First-principles data

tetragonal Mn2Sb (P4/nmm) by r²SCAN -> volume 18.9 Å3/atom [measured: volume 18.17 Å³/atom (diffraction)]